First-principles data

At the PET-OMat-S (machine-learned potential) level, LaAuSn in P6_3mc, #186 ((0001) biaxial strain, ε = -1%) shows an atomic volume of 26.3 Å³/atom.

At the PBEsol level, chalcopyrite AgGaS2 in I-42d shows an atomic volume of 21.0 Å³/atom. Measurements on it find a volume of 21.15 Å³/atom (diffraction).

According to r²SCAN+SOC, TiZrBi in I4/mmm, #139 has an atomic volume of 22.3 Å³/atom.

According to r2SCAN, SnGe6C in Cm has an atomic volume of 21.0 Å³/atom.

According to LDA, YCuIn5 in P4/mmm has an atomic volume of 21.8 Å³/atom.

According to bond-order (force field), Zn5CdTe6 in P31m has an atomic volume of 28.4 Å³/atom.

At the WC level, Sr4CdS5 in I4/mmm, #139 shows an atomic volume of 25.5 Å³/atom.

At the BEEF-vdW level, ordered Sn0.4Si0.2Ge0.4 in R3m, #160 shows an atomic volume of 28.4 Å³/atom.

According to LDA, hexagonal LiO in P6_3/mmc, #194 ((0001) biaxial strain, ε = +0.8%) has an atomic volume of 7.8 Å³/atom. In experiments on unstrained LiO (P63/mmc), the volume is 8.37 Å³/atom (diffraction).

According to HSE06, Zr3CoAu5Al3 in Imm2 has an atomic volume of 17.3 Å³/atom.

According to HISS, KAg3ZrSe4 in P-43m, #215 ([110] axis strained uniaxially by +0.8%) has an atomic volume of 30.8 Å³/atom.

At the MACE-MPA-0 (machine-learned potential) level, NbIr5 in Cmmm, #65 shows an atomic volume of 15.0 Å³/atom.

According to Tersoff (force field), ordered Ge0.25Si0.75 in Pmma, #51 ([100] axis strained uniaxially by +1%) has an atomic volume of 20.7 Å³/atom.

At the PBEsol level, B3AlN2As2 in Cm, #8 shows an atomic volume of 10.9 Å³/atom.

At the B3LYP+SOC level, FrBaF3 in R3c, #161 shows an atomic volume of 26.6 Å³/atom.

At the PET-OMat-S+D3(BJ) (machine-learned potential) level, MgZn2Se2Te in P3m1 shows an atomic volume of 25.7 Å³/atom.

At the PBEsol level, IrSb in P63/mmc shows an atomic volume of 19.3 Å³/atom.

At the r2SCAN level, FeCo2NiB2 in Fmm2 shows an atomic volume of 8.8 Å³/atom.

At the HSE06 level, Ba2ZnO2Br2 in C2/m, #12 shows an atomic volume of 25.3 Å³/atom.

At the PBEsol level, ordered Al0.5In0.5Se in Cm, #8 shows an atomic volume of 22.6 Å³/atom.

According to LDA, As4Te3 in R-3m, #166 (under an applied pressure of 1.5 GPa) has an atomic volume of 24.1 Å³/atom.

At the r²SCAN+SOC level, double perovskite NaLa2TaO6 shows an atomic volume of 13.9 Å³/atom.

According to HSE06, SrSnAs in P21/m has an atomic volume of 29.3 Å³/atom.

According to PBEsol, chalcopyrite AgAlTe2 (under an applied pressure of 2 GPa) has an atomic volume of 28.8 Å³/atom. Measurements on AgAlTe2 (I-42d) at ambient pressure find a volume of 29.31 Å³/atom (diffraction).